First-principles data

Within DFT (r2SCAN), Ba2Lu2O5 (#46) is found to have a Ba phonon band center of 104 cm^-1, a Lu phonon band center of 140 cm^-1 and an O phonon band center of 350 cm^-1.

ScAs3O9 (Cc) was studied in DFT (r2SCAN), where its Sc phonon band center equals 277 cm^-1, its As phonon band center equals 325 cm^-1 and its O phonon band center equals 462 cm^-1.

Within DFT (r2SCAN), palladseite (Pd17Se15) is found to have a Pd phonon band center of 126 cm^-1 and a Se phonon band center of 172 cm^-1.

Li2WO3(TeO3) (#14) was studied in DFT (r2SCAN), where its Li phonon band center equals 349 cm^-1, its W phonon band center equals 191 cm^-1, its Te phonon band center equals 183 cm^-1 and its O phonon band center equals 452 cm^-1.

Within DFT (r2SCAN), Cu2MnInS4 (I-42m) is found to have a Cu phonon band center of 126 cm^-1, a Mn phonon band center of 175 cm^-1, an In phonon band center of 120 cm^-1 and a S phonon band center of 257 cm^-1.

chromium disilicide (CrSi2) (#70) was studied in DFT (r2SCAN), where its average phonon frequency equals 328 cm^-1, its first-moment Debye temperature equals 629 K, its widest phononic band gap equals 0 cm^-1, its ZPE equals 61.0 meV/atom and its specific isochoric heat capacity cv at T = 298 K equals 0.559 J/(g K). When CrSi2 (P6222) is measured, the Debye temperature is 793 K (single crystal, from elastic constants, from the single-crystal elastic constants of Nakamura).

CdAl4P4Se (#160) was studied in DFT (r2SCAN), where its Cd phonon band center equals 105 cm^-1, its Al phonon band center equals 307 cm^-1, its P phonon band center equals 297 cm^-1 and its Se phonon band center equals 157 cm^-1.

Within DFT (r2SCAN), SrCu3Ru4O12 (Im-3) is found to have a Sr phonon band center of 154 cm^-1, a Cu phonon band center of 233 cm^-1, a Ru phonon band center of 239 cm^-1 and an O phonon band center of 436 cm^-1.

rubidium perbromate (RbBrO4) (#62) was studied in DFT (r2SCAN), where its Rb phonon band center equals 72 cm^-1, its Br phonon band center equals 326 cm^-1 and its O phonon band center equals 406 cm^-1.

HfFeSi (#62) was studied in DFT (r2SCAN), where its Hf phonon band center equals 131 cm^-1, its Fe phonon band center equals 212 cm^-1 and its Si phonon band center equals 350 cm^-1.

Within DFT (r2SCAN), tetragonal Na3PS4 (P-421c) is found to have a Na phonon band center of 138 cm^-1, a P phonon band center of 408 cm^-1 and a S phonon band center of 229 cm^-1.

CH2N4 (P1) was studied in r2SCAN+rVV10, where its C phonon band center equals 892 cm^-1, its H phonon band center equals 1657 cm^-1 and its N phonon band center equals 714 cm^-1.

MgNb4O10 (#1) was studied in DFT (r2SCAN), where its Mg phonon band center equals 341 cm^-1, its Nb phonon band center equals 247 cm^-1 and its O phonon band center equals 438 cm^-1.

Within DFT (r2SCAN), CeTi2O6 (#15) is found to have a Ce phonon band center of 130 cm^-1, a Ti phonon band center of 301 cm^-1 and an O phonon band center of 413 cm^-1.

MgVSi2O6 (#15) was studied in r2SCAN+U, where its Mg phonon band center equals 311 cm^-1, its V phonon band center equals 267 cm^-1, its Si phonon band center equals 592 cm^-1 and its O phonon band center equals 519 cm^-1.

Within r2SCAN+rVV10, Rb3Sc2Cl9 (R-3c) is found to have a Rb phonon band center of 58 cm^-1, a Sc phonon band center of 239 cm^-1 and a Cl phonon band center of 158 cm^-1.